DFT results

Within GGA-PBE, monoclinic Al$_{4}$As$_{3}$F$_{3}$ in Cm is found to have an a-axis length of 13.39 Å, a lattice constant b of 3.966 Å, a c lattice constant of 7.020 Å, a density of 3.471 g/cc, an average distance from each atom to its closest neighbor of 2.072 Å and a conventional-cell β of 90.84 deg.
Al substituting for Ge (next to 4 Ge) in cubic ordered Si$_{0.125}$Ge$_{0.875}$ in P$\bar{4}$3m (1 in 56) was studied in PET-OMat-S (machine-learned potential), where its ΔE$_{sub}$ equals 0.20 eV.
PtCuAl2 in P21 was studied in GGA-PBEsol, where its a-axis length equals 4.739 Å, its lattice constant b equals 4.878 Å, its c lattice constant equals 4.832 Å, its density equals 9.297 g/cc, its average distance from each atom to its closest neighbor equals 2.531 Å and its conventional-cell β equals 91.11 deg.
A nanosheet of WSTe was studied in r2SCAN meta-GGA (remark: doubtful), where its E$_{vac}$ − E$_{CBM}$ equals 4.57 eV.
Ge substituting for Sb in trigonal AlIn$_{2}$As$_{2}$Sb in P3m1 (1 in 4) was studied in GGA-PBEsol (remark: doubtful: the moment doesn't fit the electron count, so bands are partly filled on this k-mesh), where its total magnetization of the cell equals 0.609 μB and its maximum atom-resolved spin moment equals 0.078 μB.
The (100) facet of orthorhombic dicesium trisulfide (Cs$_{2}$S$_{3}$) in Cmc2$_{1}$ (7.6 Å film) was studied in PET-MAD-S 1.6 (machine-learned potential), where its specific surface energy equals 0.20 J/m².
Sn substituting for Ga (site 2 of 3) in monoclinic Al$_{4}$Ga$_{3}$As$_{7}$ in Cm (1 in 9) was studied in GGA-PBEsol, where its theoretical maximum gap around the Fermi energy equals 0.543 eV and its theoretical occupied-unoccupied gap equals 0.000 eV.
Within r2SCAN meta-GGA, Mo substituting for vanadium in tetragonal VLuS$_{4}$ in I4$_{1}$/amd (1 in 6) is found to have a total magnetization of the cell of 0.926 μB and a maximum atom-resolved spin moment of 0.475 μB.
Within r²SCAN+rVV10, a nanosheet of Pt$_{2}$SnHfS$_{8}$ (remark: doubtful: it includes the strain energy of another functional's geometry) is found to have a mixing energy relative to isostructural HfPtS$_{4}$ and SnPtS$_{4}$ sheets of 19.47 meV per atom.
orthorhombic NbZrTi$_{2}$O$_{8}$ in C222 was studied in GGA-PBE, where its theoretical band-gap energy equals 0.00 eV.
Within GGA-PBEsol, a (010) surface slab of MnCrAs$_{2}$ (about 12 Å thick (on the ordered crystal's own axes), with V for the outermost Cr) (remark: doubtful) is found to have a maximum atom-resolved spin moment of 1.814 μB.
Hf substituting for Y (site 1 of 2) in monoclinic InScY$_{2}$N$_{4}$ in P2/m (1 in 8) was studied in GGA-PBEsol (remark: doubtful), where its ΔE$_{sub}$ equals -0.31 eV.
Within GGA-PBEsol, trigonal VNbN$_{2}$ in P3m1 is found to have a ΔE$_{f}$ of -0.95 eV/atom.
Within GGA-PBEsol, As substituting for Ge in zinc-blende Si$_{0.5}$Ge$_{0.5}$ in F$\bar{4}$3m (1 in 16) (remark: doubtful: it includes the strain energy of another functional's geometry) is found to have a ΔE$_{sub}$ of 0.63 eV.
Within GGA-PBEsol, a neutral Al-on-Ga antisite defect (4-fold site) in trigonal AlGa$_{2}$N$_{2}$As in P3m1 (24-atom cell, from the pure elements) is found to have a formation enthalpy of -0.71 eV.
monoclinic Ca$_{6}$Ge$_{2}$SO in C2/m was studied in GGA-PBEsol (remark: doubtful: the cell and its end members may not have kept one structure), where its mixing energy relative to Ca$_{3}$GeO and Ca$_{3}$GeS in the Imma structure equals 31.12 meV per atom.
rhombohedral Si$_{2}$CGe in R3m was studied in GGA-PBEsol, where its ΔE$_{f}$ equals 0.33 eV/atom.
In the lab, CaSiO3 (P-1) shows a volume of 12.56 Å³/atom (diffraction). Within PBE+D3, rhombohedral calcium metasilicate (CaSiO$_{3}$) in R$\bar{3}$c is found to have an average volume per atom of 14.0 Å³/atom.
Within GGA-PBE, trigonal Co$_{2}$Rh in P$\bar{3}$m1 (remark: without LO-TO splitting) is found to have a highest optical phonon frequency at Γ of 272 cm-1.
Ni substituting for Ru (next to 1 Pt and 11 Ru) in orthorhombic PtRu$_{5}$ in Pmmn (5% Ni) was studied in r2SCAN meta-GGA, where its density of states within about 0.4 eV of the Fermi energy equals 0.984 states/eV per atom.
Within PET-MAD-S 1.6 (machine-learned potential), monoclinic MoWC(001) surface in P2$_{1}$/c (12.2 Å film) is found to have a specific surface energy of 3.30 J/m².
A neutral vacant Co site in tetragonal nickel cobalt sulfide (NiCo$_{2}$S$_{4}$) in I4$_{1}$/amd (28-atom cell, from the pure elements) was studied in GGA-PBEsol (remark: doubtful: it includes the strain energy of another functional's geometry), where its formation enthalpy equals 2.82 eV.
Within GGA-PBE, Ge4BiSb3Te10 in Pm is found to have a mixing energy relative to Ge$_{2}$Sb$_{2}$Te$_{5}$ and Ge$_{2}$Bi$_{2}$Te$_{5}$ in the Cm structure of 1.436 meV per atom.
In experiments on LiI (Fm-3m), the electron affinity is 1.4 eV. Within HSE06@PBE, cubic lithium iodide(110) surface (4.3 Å film) is found to have an E$_{vac}$ − E$_{CBM}$ of 1.95 eV.